LAK predicts that MgAl2O4 spinel (space group Fd-3m) has a heat of formation of -3.2 eV atom⁻¹. Experimentally, it has a formation enthalpy of -2299 kJ/mol (298 K, NIST-JANAF thermochemical tables).